{"formula": "S₃SiTl₂", "sg": "C2/m, no. 12", "xc": "r2SCANh", "ΔE_f [eV atom⁻¹]": -0.71}
{"formula": "InO₂Tl", "sg": "P6₃/mmc, no. 194", "xc": "DFT-r2SCAN", "ΔE_f [eV atom⁻¹]": -1.34}
{"formula": "F₄MoNbO₂", "sg": "I4/m, no. 87", "xc": "r2SCAN+U", "ρ_calc [g/cm³]": 3.92, "energy above the convex hull of competing phases [meV per atom]": 108}
{"formula": "Dy3B8S11Cl3", "sg": "P21/m", "xc": "r2SCAN+rVV10", "remark": "4f moments left out", "net magnetic moment μ [μB/atom]": 0.00}
{"formula": "EuK₂NbO₄S", "sg": "P4/nmm, no. 129", "xc": "DFT-r2SCAN", "ρ_calc [g/cm³]": 3.91, "energy above the convex hull of competing phases [meV per atom]": 52, "cohesion energy [eV atom⁻¹]": 5.23}
{"formula": "AgO₃Ta", "sg": "Cmcm, no. 63", "xc": "DD-r2SCANH with spin-orbit coupling", "DD-r²SCANH direct–fundamental gap difference E_g,dir − E_g [eV]": 0.21}
{"formula": "HfIr₆Ta", "sg": "P4/mmm, no. 123", "xc": "DFT-r2SCAN", "ρ_calc [g/cm³]": 20.85, "energy above the convex hull of competing phases [meV per atom]": -5, "cohesion energy [eV atom⁻¹]": 7.95, "DOS at the Fermi level [per eV per atom]": 0.47}
{"formula": "CaMn2O4", "sg": "Cmcm", "measured": "CaMn2O4 (Pbcm): volume 10.91 Å³/atom (300 K, diffraction)", "xc": "r2SCAN+rVV10", "cell volume per atom [Å³ per atom]": 10.4}
{"formula": "Fe₂Si₂Th", "sg": "I4/mmm, no. 139", "case": "element: Fe", "xc": "r2SCAN, calibrated", "Mössbauer isomer shift (IS) of iron-57 [mm/s]": 0.19}
{"formula": "Br₂Eu₂O", "sg": "Ibam, no. 72", "xc": "DFT-PBE", "ρ_calc [g/cm³]": 5.92, "energy above the convex hull of competing phases [meV per atom]": 5, "cohesion energy [eV atom⁻¹]": 4.31, "DOS at the Fermi level [per eV per atom]": 0.19}
{"formula": "DyPtSn", "sg": "P-62m", "xc": "DFT-PBE", "ΔE_f [eV atom⁻¹]": -1.08}
{"formula": "HgN₄P₂", "sg": "I-4, no. 82", "xc": "DFT-r2SCAN", "ρ_calc [g/cm³]": 6.35, "energy above the convex hull of competing phases [meV per atom]": 105, "cohesion energy [eV atom⁻¹]": 3.99}
{"formula": "GeTi₃", "sg": "Pm-3m, no. 221", "xc": "DFT-r2SCAN", "modulus of rigidity [GPa]": 58, "elastic modulus [GPa]": 153}
{"formula": "CoFe₃O₆", "sg": "Cm, no. 8", "xc": "DFT-HSE06", "largest atomic magnetic moment [μB]": 3.95, "spontaneous magnetization [T]": 0.11, "magnetic energy difference ΔE = E_other − E_FM (lowest-energy other order) [meV per magnetic atom]": -246}
{"formula": "GeIr₂Si", "sg": "P2₁/m, no. 11", "xc": "DFT-r2SCAN", "modulus of rigidity [GPa]": 72, "elastic modulus [GPa]": 193}
{"formula": "FeMn₂O₆Ti", "sg": "P1, no. 1", "xc": "r2SCAN+U", "energy above the convex hull of competing phases [meV per atom]": 45}
{"formula": "Al₂MgSb₂Te", "sg": "Imm2, no. 44", "xc": "HSEsol", "calculated minimum direct band gap [eV]": 2.30, "ρ_calc [g/cm³]": 4.12, "energy above the convex hull of competing phases [meV per atom]": 64}
{"formula": "Li2AgBi", "sg": "F-43m", "measured": "volume 19.10 Å³/atom (diffraction)", "xc": "r2SCAN+rVV10", "cell volume per atom [Å³ per atom]": 19.3}
{"formula": "LiMn₂O₄", "sg": "Imma, no. 74", "xc": "r2SCAN+rVV10", "largest atomic magnetic moment [μB]": 3.21, "spontaneous magnetization [T]": 0.00, "magnetic energy difference ΔE = E_other − E_FM (lowest-energy other order) [meV per magnetic atom]": -34}
{"formula": "Er3Pd7P4", "sg": "C2/m", "xc": "DFT-r2SCAN", "compression modulus [GPa]": 148}
{"formula": "AlC₃Fe₂Ti₂", "sg": "P6₃/mmc, no. 194", "xc": "DFT-r2SCAN", "net magnetic moment μ [μB/atom]": 0.00}
{"formula": "O₃SrV", "sg": "I4/mcm, no. 140", "xc": "r2SCAN+U", "ΔE_f [eV atom⁻¹]": -2.95}
{"formula": "Lu₂O₂S", "sg": "P-3m1, no. 164", "xc": "DFT-r2SCAN", "r2SCAN electronic dielectric constant": 4.90}
{"formula": "Li9Al", "sg": "P4/mmm", "xc": "DFT-PBE", "ΔE_f [eV atom⁻¹]": -0.03}
{"formula": "Bi₂ClS₄Sc", "sg": "C2/m, no. 12", "xc": "r2SCAN+D3", "calculated band gap E_g [eV]": 2.11}
{"formula": "CsF₇Sb₂", "sg": "C2/c, no. 15", "measured": "volume 18.58 Å³/atom (diffraction)", "xc": "DFT-PBE", "cell volume per atom [Å³ per atom]": 20.4}
{"formula": "Fe₂Mn₅S₈", "sg": "I-4m2, no. 119", "xc": "DFT-r2SCAN", "net magnetic moment μ [μB/atom]": 0.33}
{"formula": "C₉Na", "sg": "Cmmm, no. 65", "xc": "r2SCAN+rVV10", "ρ_calc [g/cm³]": 2.05, "energy above the convex hull of competing phases [meV per atom]": 16, "cohesion energy [eV atom⁻¹]": 7.04, "DOS at the Fermi level [per eV per atom]": 0.19}
{"formula": "Ba₃S₈V₂", "sg": "R-3m, no. 166", "xc": "DFT-PBE", "cell volume per atom [Å³ per atom]": 31.0}
{"formula": "Fe₂GeO₅", "sg": "P1, no. 1", "xc": "r2SCAN+U", "calculated minimum direct band gap [eV]": 2.54}
{"formula": "AgO₄Tc", "sg": "I-42m, no. 121", "xc": "DFT-r2SCAN", "ρ_calc [g/cm³]": 4.94, "energy above the convex hull of competing phases [meV per atom]": 44, "cohesion energy [eV atom⁻¹]": 4.60}
{"formula": "FeN₂Si", "sg": "Cc, no. 9", "xc": "DFT-r2SCAN", "cell volume per atom [Å³ per atom]": 10.2}